α-trilithium antimonide by PET-OMAD-S (machine-learned potential) => volume 19.2 Å3/atom; vs measured: volume = 19.88 Å³/atom (diffraction)
CdHgSSe (space group P3m1) by PET-OMAD-S (machine-learned potential) => volume 26.7 Å3/atom
2H-carborundum (space group P6_3mc) by PBE+D3(BJ) => volume 10.3 Å3/atom; vs measured: volume = 10.34 Å³/atom (diffraction)
cubic Laves phase ZrZn2, under uniaxial strain of -3% in the [001] direction by r²SCAN => volume 16.3 Å3/atom; vs measured: unstrained ZrZn2 (Fd-3m): volume = 16.86 Å³/atom (diffraction)
rock-salt calcium monosulfide, under uniaxial strain of +2.4% in the [001] direction by PBE+D3(BJ) => volume 22.7 Å3/atom; vs measured: unstrained CaS (Fm-3m): volume = 23.03 Å³/atom (diffraction)
tetragonal PbTiO3 (space group P4mm), -0.8% biaxial strain in the (001) plane by PBE+U (remark: doubtful: it relaxed to a cell whose proportions differ from the given one's by over 8%) => volume 12.9 Å3/atom; vs measured: unstrained PbTiO3 (P4mm): volume = 12.63 Å³/atom (diffraction)
NaMgAs (space group P4/nmm), biaxially strained by +1% in the (001) plane by PET-OMat-S (machine-learned potential) => volume 23.7 Å3/atom; vs measured: unstrained NaMgAs (P4/nmm): volume = 23.18 Å³/atom (diffraction)
hcp Re (space group P63/mmc), at 7.5 GPa by optB88-vdW => volume 14.7 Å3/atom; vs measured: Re (P63/mmc) at ambient pressure: volume = 14.71 Å³/atom (diffraction)
wurtzite gallium mononitride, under uniaxial strain of -3% in the [0001] direction by Stillinger-Weber (force field) => volume 11.3 Å3/atom; vs measured: unstrained GaN (P63mc): volume = 11.52 Å³/atom (diffraction)
Pb4TeSe3 (space group Pm-3m) by DFT-LDA => volume 28.9 Å3/atom
Li3AgBr4 (space group Pm-3m) by r2SCAN+D3(BJ) => volume 21.5 Å3/atom
wurtzite boron monophosphide (space group P6_3mc) by PET-OMat-S (machine-learned potential) => volume 11.8 Å3/atom; vs measured: BP (F-43m): volume = 11.77 Å³/atom (diffraction)
CdZnSe2 (space group P-4m2), at 6 GPa by Stillinger-Weber (force field) => volume 23.0 Å3/atom
carbon (space group R-3m), biaxially strained by +2.4% in the (0001) plane by rev-vdW-DF2 => volume 9.4 Å3/atom; vs measured: unstrained C (Fd-3m): volume = 5.67 Å³/atom (323 K, diffraction)
B2 LuAu, biaxially strained by -1.5% in the (001) plane by PBE+D3(BJ) => volume 21.0 Å3/atom; vs measured: unstrained LuAu (Pm-3m): volume = 21.35 Å³/atom (diffraction)
AlB2-type NbB2 (space group P6/mmm) by DFT-LDA => volume 8.9 Å3/atom
ZB indium monophosphide, under uniaxial strain of +2.4% in the [110] direction by Vashishta (force field) => volume 25.5 Å3/atom; vs measured: unstrained InP (F-43m): volume = 25.27 Å³/atom (diffraction)
Ca3MgS4 (space group Pm-3m) by PET-OMAD-S (machine-learned potential) => volume 21.2 Å3/atom
hexagonal close-packed titanium, biaxially strained by -0.8% in the (0001) plane by r²SCAN => volume 17.1 Å3/atom; vs measured: unstrained Ti (P63/mmc): volume = 17.64 Å³/atom (diffraction)
Au (space group Fm-3m), +2% biaxial strain in the (001) plane by PET-OMat-S (machine-learned potential) => volume 17.9 Å3/atom; vs measured: unstrained Au (Fm-3m): volume = 16.88 Å³/atom (293 K, diffraction)
NaZn3 (space group Pm-3m) by GGA-PBEsol => volume 17.0 Å3/atom
Sc2GaN3 (space group I4/mmm) by rev-vdW-DF2 => volume 10.9 Å3/atom
Al3BN2P2 (space group P-4m2) by GGA-PBEsol => volume 12.8 Å3/atom
C11b TaNi2, under uniaxial strain of -1% in the [110] direction by EAM (force field) (remark: doubtful: it relaxed to a cell whose proportions differ from the given one's by over 8%) => volume 12.7 Å3/atom; vs measured: unstrained TaNi2 (I4/mmm): volume = 13.11 Å³/atom (diffraction)
α-elemental boron by PET-OMat-S (machine-learned potential) => volume 7.2 Å3/atom; vs measured: volume = 7.32 Å³/atom (diffraction)
HgZnTe2 (space group P3m1) by GGA-PBEsol => volume 31.2 Å3/atom
scheelite-type SrMoO4 (space group I41/a) by PET-OMAD-S (machine-learned potential) => volume 14.4 Å3/atom; vs measured: volume = 14.59 Å³/atom (diffraction)
Rb (space group I4/mmm) by AM05 (remark: doubtful) => volume 73.0 Å3/atom; vs measured: Rb (Im-3m): volume = 88.37 Å³/atom (77 K, diffraction)
Cu3Au-type PdCu3, biaxially strained by -0.8% in the (001) plane by r²SCAN => volume 12.3 Å3/atom; vs measured: unstrained PdCu3 (Pm-3m): volume = 12.56 Å³/atom (diffraction)
cubic sodium monosulfide by GGA-PBEsol => volume 22.9 Å3/atom; vs measured: volume = 23.39 Å³/atom (diffraction)
dilithium cyanamide (space group I4/mmm), under uniaxial strain of +1% in the [001] direction by GGA-PBE => volume 12.2 Å3/atom; vs measured: unstrained Li2CN2 (I4/mmm): volume = 11.78 Å³/atom (diffraction)
ScAuGe (space group P63mc), +0.5% biaxial strain in the (0001) plane by GGA-PBE => volume 19.1 Å3/atom; vs measured: unstrained ScAuGe (P63mc): volume = 18.34 Å³/atom (diffraction)